DFT results

* Ge4 Nb1 Ta1 (space group C2/m): PBEsol+SOC theoretical electronic band gap 0.00 eV
* Co16 Nb7 W1 (space group P-43m): PBEsol theoretical electronic band gap 0.00 eV
* Li6Zn5Sn (space group Immm): SG4 theoretical electronic band gap 0.00 eV
* chalcopyrite ZnSnN2 (space group I-42d), (110) surface, 8.4 Å film: r2SCAN+SOC theoretical electronic band gap 0.64 eV
* (0 0 1) C3 Mo1 Ti2 surface (space group Pnma), 9.1 Å slab: PBEsol theoretical electronic band gap 0.00 eV
* (1 0 1) Ca1 Ni4 Sn2 surface (space group I4/mcm), 10.9 Å slab: HSE06 theoretical electronic band gap 0.00 eV
* Al1 Ir2 W1, (110)-oriented film, approx. thickness 10 Å, Ni instead of the outermost Al: HSE06 theoretical electronic band gap 0.00 eV
* (0 0 1) Mn1 O5 Se2 surface (space group C2/c), 5.1 Å slab: HSE06 theoretical electronic band gap 4.14 eV
* Au5Zn2Al2 (space group C2/m), (110) surface, 8.2 Å film: PBEsol theoretical electronic band gap 0.00 eV
* (0 1 0) S1 Se1 Zr1 surface (space group Pnma), 5.8 Å slab: r2SCAN theoretical electronic band gap 0.96 eV [experimental value: bulk S1 Se1 Zr1 (alloy, P-3m1): band gap = 1.32 eV (optical absorption)]
* HfTi2Te6 (space group P-31m), sheet, 4 layers: SCAN+rVV10 theoretical electronic band gap 0.00 eV
* Br3 Cl1 Cs1 H2 Rb1 (space group C2): SCAN+rVV10 theoretical electronic band gap 4.95 eV
* (0 0 1) Se3 V2 surface (space group P-1), 7.8 Å slab: HSE06 (remark: not the ground state) theoretical electronic band gap 0.90 eV
* CaNi2In2 (space group I4/mmm): HISS theoretical electronic band gap 0.00 eV
* Sb2CrS6 (space group C2/m), sheet, 2 layers: PBEsol+DMFT theoretical electronic band gap 0.00 eV
* (0 0 1) C2 Tc1 U1 surface (space group Pnma), 16.4 Å slab: rVV10+SOC theoretical electronic band gap 0.00 eV